Simulation summary

GeSi7 (R-3m); hybrid DFT (HSE06); volume 20.4 Å³/atom
Mn5Pt5Sb4 (I-4); DFT (r2SCAN); volume 21.3 Å³/atom
Ta21Se5S4 (P4); r²SCAN+rVV10; volume 17.8 Å³/atom
Ca2Pd2Sb (Immm); DFT (r2SCAN); volume 22.6 Å³/atom
PbFe7(SO4)8(OH)7·H2O (P1); r²SCAN+U+rVV10; volume 10.7 Å³/atom
TaNb2Sb (P4/nmm); r²SCAN+rVV10; volume 19.5 Å³/atom
Ti6RuTe2 (P-62m); DFT (r2SCAN); volume 17.8 Å³/atom
Sc9Ti2Ta2C11 (P1); DFT (r2SCAN); volume 13.2 Å³/atom
In2SiF6 (P-3m1); DFT (r2SCAN); volume 15.5 Å³/atom
LaHfTaO6 (P2_12_12_1); DFT (r2SCAN); volume 13.4 Å³/atom
MgTiN2 (P4/mmm); DFT (r2SCAN); volume 9.6 Å³/atom
CsTa16C8P4S8 (P-6m2); DFT (r2SCAN); volume 17.6 Å³/atom
CoCu3Be8 (R3m); DFT (r2SCAN); volume 8.7 Å³/atom
La2InAsN2 (P6_3mc); hybrid DFT (HSE06); volume 22.5 Å³/atom
Ag2Ir2O7 (Imma); DFT (r2SCAN); volume 11.7 Å³/atom
Rb6BaBi4Hf4O18 (P2/m); DFT-PBEsol; volume 18.3 Å³/atom
SiO2 (silica) (I4/mmm); DFT (r2SCAN); volume 20.2 Å³/atom [measured: SiO2 (P3221): volume 12.56 Å³/atom (298 K, diffraction)]
KCu15Ga16Te32 (P-4); HSEsol; volume 27.3 Å³/atom
ZnBeO2 (Pna2_1); DFT (r2SCAN); volume 9.0 Å³/atom
TlAcS2 (R-3m); r²SCAN+rVV10; volume 30.9 Å³/atom
RbNa9Pt14Cu5Au (C2/m); DFT-PBEsol; volume 17.1 Å³/atom
AgTaO3 (R-3); DFT (r2SCAN); volume 13.6 Å³/atom [measured: AgTaO3 (R3c): volume 12.10 Å³/atom (diffraction)]
Rh4InSn3 (R3); DFT (r2SCAN); volume 17.1 Å³/atom
SrGeO3 (P-1); HSEsol; volume 15.9 Å³/atom [measured: SrGeO3 (C2/c): volume 15.91 Å³/atom (293 K, diffraction)]
Bi2WO6 (bismuth tungstate) (P2_12_12_1); DFT (r2SCAN); volume 14.7 Å³/atom [measured: Bi2WO6 (Pca21): volume 13.53 Å³/atom (296 K, diffraction)]
Mo5PtGe2 (I4/mcm); DFT (r2SCAN); volume 15.3 Å³/atom
Sc6InGa (Fm-3m); DFT (r2SCAN); volume 22.2 Å³/atom
Na14Hg (P4_2/mnm); DFT (r2SCAN); volume 35.1 Å³/atom
CaHfW2N6 (C2/c); hybrid DFT (HSE06); volume 14.2 Å³/atom
rhombohedral CaC6; r²SCAN+rVV10; volume 10.3 Å³/atom
BiW2O7 (P2/c); DFT (r2SCAN); volume 13.3 Å³/atom
Sn2WO5 (Cmcm); DFT-PBEsol; volume 17.4 Å³/atom